{"compound": "CuZn5O6", "space_group": "P3m1", "system": "+0.75% [11-20]/[0001] shear strain", "method": "DFT-PBEsol", "average distance from each atom to its closest neighbor [Å]": 1.962, "minimum first-shell distance around O [Å]": 1.946, "longest O bond length in the first coordination shell [Å]": 2.003}
{"compound": "KSnI2Br", "space_group": "Amm2", "method": "DFT-r2SCAN", "longest Br bond length in the first coordination shell [Å]": 3.346}
{"compound": "alpha-quartz SiO2", "method": "DFT-r2SCAN", "remark": "doubtful: it includes the strain energy of another functional's geometry", "energy relative to the P41212 phase [meV per atom]": -8.65}
{"compound": "rock salt PbTe", "space_group": "Fm-3m", "method": "DFT (LDA)", "mean atomic volume [Å³/atom]": 32.1, "lab value": "volume = 29.18 Å³/atom (diffraction)"}
{"compound": "ordered Ge0.5Si0.5C", "space_group": "P-6m2", "system": "ε_[0001] = +1%, uniaxial", "method": "PBE+D3(BJ)", "mean atomic volume [Å³/atom]": 14.6}
{"compound": "ordered W0.5Mo0.5N", "space_group": "P-6m2", "method": "DFT-r2SCAN", "DOS within ~0.4 eV of E_F [states/eV per atom]": 0.360, "energy measured from that of the P3m1 ordering with an unlike-pair fraction of 6% [meV per atom]": -3.342}
{"compound": "Ga-II", "space_group": "I-43d", "method": "DFT-r2SCAN", "DOS within ~0.2 eV of E_F [states/eV per atom]": 0.380, "energy relative to the Cmce phase [meV per atom]": 115.1}
{"compound": "ordered WS1.25Se0.75", "space_group": "Pm", "system": "ordered Pm structure with 25% unlike-atom pairs", "method": "DFT (LDA)", "remark": "doubtful: it includes the strain energy of another functional's geometry", "enthalpy of formation [eV atom⁻¹]": -0.86}